Crystal & Space group & System & observed & Method & Remark & Result \\
\hline
ordered W0.5Mo0.5O3 & Amm2, orthorhombic & - & - & RPBE & doubtful: it includes the strain energy of another functional's geometry & formation energy from the elements -1.9 eV atom⁻¹ \\
Ni2In-type dimagnesium stannide & - & - & - & revPBE & doubtful & DOS within ~0.2 eV of EF 0.346 states/eV per atom \\
Al1 B3 P4 & C2/m, monoclinic & - & - & DFT (r2SCAN) & - & DOS within ~0.4 eV of EF 0.064 states/eV per atom \\
HfMoGe2 & Immm & - & - & DFT (PBE) & - & formation energy from the elements -0.2 eV atom⁻¹ \\
Al1 As1 In1 P1 & P3m1, trigonal & -2.4% biaxial strain in the (0001) plane & - & PET-OMAD-S (machine-learned potential) & - & minimum optical phonon frequency ω_min at the Γ point (imaginary modes negative) 59.72 1/cm \\
SnSO4 (tin(II) sulfate) & - & 2D slab, -0.5% biaxial strain in its plane & - & DFT (PBEsol) & - & mean NN distance 1.602 Å; z_max − z_min of the atomic positions 4.885 Å; shortest Sn nearest-neighbour distance 2.174 Å; maximum first-shell bond length around tin 2.184 Å \\
Mo1 O9 Ru1 W1 & P4mm, tetragonal & - & - & PET-OMat-S (machine-learned potential) & - & volume 14 Å3/atom \\
L10 NiFe & P4/mmm & - & volume 11.49 Å³/atom (diffraction) & EAM (force field) & - & volume 10 Å3/atom \\
LuYAl2O6 & R32 & - & - & DFT (PBEsol) & - & volume 10 Å3/atom \\
WC-type molybdenum mononitride & - & - & - & DFT (PBE) & - & minimum optical phonon frequency ω_min at the Γ point (imaginary modes negative) 476.8 1/cm \\
C4 Si3 V1 & P3m1, trigonal & - & - & vdW-DF2 & doubtful: it includes the strain energy of another functional's geometry & formation energy from the elements -0.1 eV atom⁻¹ \\
Ge1 Ni2 Si1 Yb1 & I4mm, tetragonal & +2.25% shear strain between [100] and [001] & - & DFT (PBE) & - & E(ε) − E(0) 1.278 meV per atom; stress in shear 1.159 GPa \\
Ba2InSbO6 & P4/mmm & - & - & r2SCAN+rVV10 & - & formation energy from the elements -2.4 eV atom⁻¹ \\
Ru1 Si2 & Fm-3m, cubic & - & - & DFT (PBEsol) & - & volume 15 Å3/atom \\
Ga3 Hf3 Ti2 & P6_3/mcm, hexagonal & +0.8% biaxial strain in the (0001) plane & - & PET-OMat-S (machine-learned potential) & - & volume 19 Å3/atom \\
ordered Ge0.5Sn0.5O2 & F-43m, cubic & - & - & DFT (PBEsol) & - & calculated band gap 1.9 eV \\
S5 Ta1 V1 & I4mm, tetragonal & - & - & PET-OMAD-S (machine-learned potential) & - & volume 31 Å3/atom \\
Cs2 Li1 O4 V1 & Cmc2_1, orthorhombic & - & a = 6.105, b = 12.226, c = 8.155 Å (diffraction, on the paper's own axes) & DFT (PBEsol) & - & lattice parameter a 5.999 Å; b-axis length 12.12 Å; c-axis lattice parameter 8.135 Å; density 4.353 g/cm³; mean NN distance 2.073 Å; shortest Li nearest-neighbour distance 1.904 Å \\
Gd2 P1 Se1 & R-3m, rhombohedral & +1.5% biaxial strain in the (0001) plane, other dimensions held & - & DFT (r2SCAN) & - & total magnetic moment per atom 0.0 μB per atom \\
hexagonal indium(III) nitride & - & - & density 6.88 g/cm³, a = 3.548 Å (hexagonal, unstrained) & DFT (PBE) & - & density 6.647 g/cm³; mean NN distance 2.184 Å; lattice parameter a 3.583 Å; c-axis lattice parameter 5.791 Å; In-site bond length averaged over the 4 nearest neighbours 2.187 Å \\
Ca1 O6 Pb1 Ru2 & I-42m, tetragonal & - & - & MACE-MPA-0 (machine-learned potential) & - & volume 12 Å3/atom \\
W2SO9 & Cmmm & at 1.5 GPa & - & BLYP & - & volume 14 Å3/atom \\
hexagonal Ge2Bi2Te5 & P-3m1 & -1% biaxial strain in the (0001) plane & - & rev-vdW-DF2 & - & volume 31 Å3/atom \\
Sc3AuN & Pm-3m & - & - & PET-OMat-S (machine-learned potential) & without LO-TO splitting & top zone-centre optical mode 432 1/cm \\
C15 TaV2 & Fd-3m, cubic & +3.6% biaxial strain in the (001) plane & - & DFT (PBE) & - & minimum optical phonon frequency ω_min at the Γ point (imaginary modes negative) 137.2 1/cm \\
Al1 In1 O5 Zn2 & P6_3/mmc, hexagonal & - & - & WC & - & conduction-band effective mass 0.25 mₑ \\
S1 Se1 Sn4 Te2 & P2/m, monoclinic & - & - & MACE-MPA-0 (machine-learned potential) & - & minimum optical phonon frequency ω_min at the Γ point (imaginary modes negative) -50.14 1/cm \\
Al1 B2 Ga1 P4 & P-42m, tetragonal & - & - & DFT (LDA) & - & formation energy from the elements -0.3 eV atom⁻¹ \\
anatase titania & - & - & volume 11.35 Å³/atom (298 K, diffraction) & DFT (PBE) & - & volume 12 Å3/atom \\
WC-type molybdenum monophosphide & - & -2.4% uniaxial strain along [0001] & - & LDA (VWN) & - & DOS within ~0.2 eV of EF 0.409 states/eV per atom; mean carrier speed at the Fermi energy 6.021 10⁵ m/s \\
ordered Sc0.25In0.75N & Pm-3m, cubic & +2.4% uniaxial strain along [111] & - & PBE0 & doubtful: the step to a band edge, which was taken from another method's bands, may not hold here & calculated band gap 1.5 eV \\
w-boron nitride & P6_3mc, hexagonal & at 8 GPa & BN (hexagonal, AA' stacking, P63/mmc) at ambient pressure: highest zone-centre phonon 1367 cm⁻¹ (infrared spectroscopy) & DFT (PBE) & without LO-TO splitting & top zone-centre optical mode 1129 1/cm \\